- trigonal RuZr2N3 (space group P-3m1, no. 164), constrained to the Zr2NbN3 lattice: PBEsol ρλ along the c-axis 10.16 10⁻¹⁶ Ω m²
- K3BrCl2F6 (space group C2/m): r2SCAN B0 16 GPa
- trigonal V3HfC2N2 (space group P3m1, no. 156): r2SCAN (remark: doubtful) electron-phonon resistivity at 300 K 81 uOhm cm
- SrPd2As2 (space group Fmmm): HSE06 computed energy band gap 0.0 eV [experiment: SrPd2As2 (I4/mmm): band gap 0 eV (a metal, no gap)]
- orthorhombic ZnPbS2 (space group Pmn2_1, no. 31): AK13 average ε∞ 5.969, n∞ (orientational average) 2.443
- Zr2VAlN2 (space group Imm2), on the lattice of Ti2VAlN2: PBEsol intraband plasma frequency ωp (isotropic average) 3.431 eV, mean ρ0 × λ over crystal directions 12.27 10⁻¹⁶ Ω m²
- tetragonal ordered Mg0.5Zn0.5Se (space group P-4m2, no. 115), (001) in-plane biaxial strain of +2.25%, no out-of-plane cell relaxation: HSE06 computed lowest direct band-gap energy E_dir 2.683 eV
- Cs3KMoWO8 (space group P3m1): PBEsol (remark: doubtful) hole eff. mass (directional harmonic avg.) 4.461 m_e
- Ca2CdWO6 (space group R3): HSE06 computed lowest direct band-gap energy E_dir 4.777 eV
- trigonal ordered Hf0.25Zr0.25Ti0.5S2 (space group P3m1, no. 156): HSE06+D3(BJ) computed lowest direct band-gap energy E_dir 1.234 eV
- monoclinic Li3Fr2I2Br3 (space group C2/m, no. 12): r2SCAN cell volume per atom 36 Å^3/atom
- R-phase FeBiO3: PBEsol+SOC largest local spin magnetic moment μ_spin 3.645 μ_B, max. abs. orbital moment on a single atom 0.025 μ_B [experiment: ordered moment 3.9 μB (for Fe, give or take 0.2, including the spin that spreads onto neighbouring oxygen, at 5 K, by inelastic neutron scattering, on a single crystal)]
- monoclinic PbSn4GeSi2 (space group Cm, no. 8), biaxial ε∥ = +3%, (001) plane: r2SCAN lattice parameter a 14.99 Å, unit-cell edge length b 4.488 Å, c-axis lattice parameter 7.517 Å, density 5.427 g/cm^3, mean nearest-neighbour distance 2.629 Å, smallest first-neighbour distance of silicon 2.459 Å
- Rh2CuSn (space group Fm-3m), on the lattice of Rh2CuGe: rSCAN density of states within about 0.2 eV of the Fermi energy 0.329 states/eV per atom, ⟨vF⟩ 5.992 10⁵ m/s
- orthorhombic AlIrS (space group Pmn2_1, no. 31): PBEsol (remark: without LO-TO splitting) highest phonon wavenumber at q = 0 (without LO–TO splitting) 448 cm-1
- tetragonal GaPtRhHf (space group I-4m2, no. 119): PET-OMat-S (machine-learned potential) B0 181 GPa
- K5AuBi2 (space group R-3m): PBEsol G_VRH 5.30 GPa, E_VRH 14.30 GPa, elastic stiffness c11 29.09 GPa, elastic stiffness c12 13.76 GPa, elastic stiffness c13 3.97 GPa
- trigonal Sc2MgGeO6 (space group P-3m1, no. 164), (0001) in-plane biaxial strain of +1.6%, no out-of-plane cell relaxation: M05-2X computed lowest direct band-gap energy E_dir 3.227 eV
- trigonal Al5GaN6 (space group P3m1, no. 156), uniaxially strained by -3% along [0001]: DD-RSH-CAM computed energy band gap 5.1 eV
- trigonal GaIn5P6 (space group P3m1, no. 156): PBEsol (remark: without LO-TO splitting) highest phonon wavenumber at q = 0 (without LO–TO splitting) 356 cm-1
- orthorhombic Ga4InAlPAs5 (space group Pmm2, no. 25): AM05 formation energy from the elements -0.3 eV/atom
- tetragonal YLa2Mg (space group P4mm, no. 99), biaxial ε∥ = -0.8%, (001) plane: r2SCAN strain perpendicular to the (001) plane 1.238 %
- orthorhombic Al3W3Nb2TaTi3 (space group Imm2, no. 44), biaxial ε∥ = +2%, (001) plane: r2SCAN elastic strain energy 7.692 meV/atom, average in-plane stress (tensile positive) 3.921 GPa
- orthorhombic CuPt2Ta (space group Pmmm, no. 47): PET-OMat-S (machine-learned potential) formation energy from the elements -0.5 eV/atom
- cubic Zn4Mn (space group Im-3m, no. 229): PET-OMat-S (machine-learned potential) (remark: not the ground state) B0 53 GPa
- rhombohedral BaSbO3 (space group R-3, no. 148): SevenNet-l3i5 (machine-learned potential) (remark: without LO-TO splitting) highest phonon wavenumber at q = 0 (without LO–TO splitting) 548 cm-1 [experiment: BaSbO3 (breathing-distorted cubic perovskite, Fm-3m): highest zone-centre phonon 672 cm⁻¹ (powder, Raman scattering)]
- rhombohedral PtNi3Sc2 (space group R-3m, no. 166): PBEsol cell volume per atom 14 Å^3/atom
- monoclinic Mo2WSTe4Se (space group Cm, no. 8): rVV10 (remark: doubtful) electron band mass 0.67 m_e
- orthorhombic Al3NiAu2Ti2Hf (space group Amm2, no. 38): PBEsol (remark: doubtful) electron-phonon coupling constant λ 0.493, electronic mean free path at T = 300 K 2.057 nm
- hexagonal ScPo (space group P6_3/mmc, no. 194): HSE06 (remark: without LO-TO splitting) highest phonon wavenumber at q = 0 (without LO–TO splitting) 190 cm-1
- monoclinic HgBeS2 (space group Cm, no. 8), (001) in-plane biaxial strain of +1.5%, no out-of-plane cell relaxation: M06-2X computed energy band gap 4.5 eV
- rhombohedral Ge3Pb11 (space group R3m, no. 160): r2SCAN density of states within about 0.4 eV of the Fermi energy 0.268 states/eV per atom